DFT results

orthorhombic yttrium scandium aluminum nitride YScAlN₃ (space group Imm2, no. 44) was studied in GGA-PBEsol, where its volume equals 11.4 Å³/atom. Within r²SCAN+rVV10, hexagonal molybdenum rhenium sulfide MoReS₄ (space group P6̄m2, no. 187) is found to have a volume of 18.0 Å³/atom. Within PET-OMat-S+D3(BJ) (machine-learned potential), monoclinic ordered Ga₀.₇₅Al₀.₂₅P₀.₅As₀.₅ (space group Cm, no. 8) (uniaxially strained by -0.75% along [001]) is found to have a volume of 21.4 Å³/atom. Mn2PtPd (space group Pmmm) (+3.6% uniaxial strain along [100]) was studied in PET-OMat-S (machine-learned potential) (remark: doubtful: it relaxed to a cell whose proportions differ from the given one's by over 8%), where its volume equals 15.2 Å³/atom. Within PBE+D4, trigonal Se (at 1 GPa) is found to have a volume of 23.5 Å³/atom. Experimentally, Se (P3221) at ambient pressure has a volume of 27.10 Å³/atom (diffraction). Within r²SCAN, monoclinic Ti₅NbC₃N₃ (space group Cm, no. 8) is found to have a volume of 10.1 Å³/atom. hawleyite (CdS) (-0.5% biaxial strain parallel to (110)) was studied in GGA-PBE, where its volume equals 25.7 Å³/atom. As measured, unstrained CdS (F-43m) has a volume of 24.81 Å³/atom (diffraction). Within MACE-MPA-0 (machine-learned potential), monoclinic TiPtP₂Cl₂ (space group P2/m, no. 10) is found to have a volume of 20.2 Å³/atom.